DFT results

* CoGaAl2 (space group Cmcm): SevenNet-l3i5 (machine-learned potential) E_f -0.37 eV per atom
* Hf3MoW2N6 (space group R32): GGA-PBEsol average volume per atom 12.4 Å³/atom
* Bi2Se3 (space group P-3m1): optB88-vdW average volume per atom 30.9 Å³/atom [measured: Bi2Se3 (R-3m): volume = 28.38 Å³/atom (diffraction)]
* BaPt2Zn4 (space group I4/mmm): HSE06 hybrid DFT calculated bandgap 0.00 eV
* InAl2NAs2 (space group Cm): MACE-MPA-0 (machine-learned potential) (remark: doubtful: it relaxed to a cell whose proportions differ from the given one's by over 8%) lowest Γ-point phonon frequency excluding acoustic modes (imaginary reported as negative) 77.19 cm-1
* NaHf2N3 (space group P-3m1), +1% biaxial strain in the (0001) plane, other dimensions held: GGA-PBEsol E_strain 3.485 meV per atom, average of the two in-plane principal stresses (tension taken as positive) 4.767 GPa
* KNbO3 (space group P4mm): GGA-PBEsol lowest Γ-point phonon frequency excluding acoustic modes (imaginary reported as negative) -112.7 cm-1, mean high-frequency relative permittivity 5.755, mean long-wavelength refractive index 2.399, ne − no -0.227 [measured: KNbO3 (Amm2): electronic permittivity = 4.5 (single crystal, at 1060 nm, square of refractive index at 1.06 um), refractive index = 2.33 (at 633 nm); KNbO3 (orthorhombic, Amm2): size of the birefringence = 0.1789 (single crystal, at 532 nm)]
* Y6P3TeS2 (space group C2/m): r2SCAN meta-GGA E_f -2.02 eV per atom